formula & symmetry & system & measured & theory & remark & result \\
\hline
HfPtS4 & #10 & -0.75% isotropic strain within the (100) plane & - & LDA & - & volume 19 Å^3/atom \\
CuPt-type Ga2AsSb & - & - & - & PBE & - & volume 27 Å^3/atom \\
HgTe & #119 & - & HgTe (F-43m): volume 33.85 Å³/atom (diffraction) & PBEsol & - & volume 27 Å^3/atom \\
ScAlN2 & #156 & - & - & PBE & without LO-TO splitting & top zone-centre optical mode 656 1/cm \\
VC & #194 & NiAs-type input structure & - & WC & - & N(EF) 0.757 states/eV per atom; mean Fermi speed 2.803 10⁵ m/s \\
SiC & #166 & - & SiC (R3m): volume 10.33 Å³/atom (diffraction) & GFN1-xTB (tight binding) & - & volume 12 Å^3/atom \\
NaFeO2 & #12 & +0.8% isotropic strain within the (100) plane & unstrained NaFeO2 (β, Pna21): ordered moment 4.2 μB (for Fe, 290 K) & AM05 & - & maximum local spin moment 3.795 μ_B \\
SrIn2SbP & P63mc & on the lattice of CaIn2SbP & - & LAK & - & calculated electronic band gap 0.5 eV \\
Ti3Fe5 & Im-3m & -1% biaxial strain in the (001) plane & - & PBEsol & - & ρ_calc 7.377 g cm⁻³; mean nearest-neighbour (NN) spacing 2.491 Å; d_min(Fe–first shell) 2.491 Å; first-shell Fe bond distance (max.) 2.491 Å; ε⊥ (normal to the (001) plane) 0.807 % \\
HfPt5 & #216 & 10 GPa & - & PBE & - & average DOS within approximately ±0.2 eV of the Fermi level 0.523 states/eV per atom \\
AlAs & - & +1.5% [001] uniaxial strain & unstrained AlAs (F-43m): volume 22.67 Å³/atom (diffraction) & r²SCAN & - & volume 23 Å^3/atom \\
MgZnPI & #156 & 8 GPa & - & PBE & - & hole conductivity effective mass (directional harmonic mean) 0.591 m_0 \\
MgZnHgTe3 & Imm2 & -2% biaxial strain in the (001) plane & - & SCAN & - & hole conductivity effective mass (directional harmonic mean) 0.200 m_0 \\
Sr2Co2Ge & Fdd2 & - & - & PBE & - & volume 22 Å^3/atom \\
HfSi2O6 & #21 & - & - & PBE & - & ρ_calc 3.555 g cm⁻³; mean nearest-neighbour (NN) spacing 1.662 Å; a-axis length 5.204 Å; lattice constant b 9.880 Å; c 6.008 Å; avg. NN distance at the Hf site (4 neighbors) 1.940 Å \\
Co3Ag & #47 & +3% isotropic strain within the (001) plane & - & r²SCAN & - & magnetization M 1.4 μB per atom \\